compound; space group; system; functional; remark; result; experiment
CsInI2; P-3m1; (10-10) surface, 17.9 Å film; GGA-PBE; -; "mean distance to the nearest neighbour 3.496 Å; distance between the film's outermost nuclei 15.59 Å; shortest distance between two atoms 3.267 Å"; -
TaW2Mo2N5; P3m1, #156; neutral vacant Mo site (VMo) (site 1 of 2), 40-atom supercell, elemental reference states; PET-OMat-S (machine-learned potential); -; defect formation energy -1.15 eV; -
tetradymite-type Sb2SeTe2; R-3m; -; HSE; doubtful: the step to a band edge, which was taken from another method's bands, may not hold here; computed band gap 0.00 eV; band gap 0.34 eV (296 K, optical transmission)
MgFeClBr3; -; 2D form; LAK; doubtful; electron affinity 4.96 eV; -
PtAu; P-6m2; -; GGA-PBEsol; -; volume 16.0 Å³/atom; -
ordered W0.5Mo0.5Se1.75Te0.25; Pm, #6; 2D form, 2 monolayers; MACE-MPA-0+D3(BJ) (machine-learned potential); -; cleavage energy 0.51 J/m2; -
In4AsP2N; P-42m, #111; -; PET-MAD-S 1.6 (machine-learned potential); -; bulk modulus 75 GPa; -
ordered In0.4Ga0.6As0.8Sb0.2; R3m, #160; (11-20) facet, film thickness 4.2 Å; DFT-LDA; doubtful: it includes the strain energy of another functional's geometry; surface energy 0.54 J/m2; -
GaAl2P3; Imm2, #44; (010) facet, film thickness 11.7 Å; r²SCAN; -; electron affinity 4.21 eV; -
Pb3ZrTi2O9; P4mm, #99; neutral vacant O site (VO) (site 4 of 6), 30-atom simulation cell; GGA-PBE; -; "mean outward shift of the defect site's first shell of neighbours 0.086 Å; largest shift of a host atom 0.086 Å"; -
InGa2P3; P3m1, #156; (11-20) facet, film thickness 7.9 Å; PET-OMat-S (machine-learned potential); -; surface energy 0.62 J/m2; -
rh-indium oxide; -; (0001) facet, film thickness 9.8 Å; GGA-PBE; -; "mean distance to the nearest neighbour 2.097 Å; distance between the film's outermost nuclei 7.567 Å; shortest distance between two atoms 2.004 Å"; -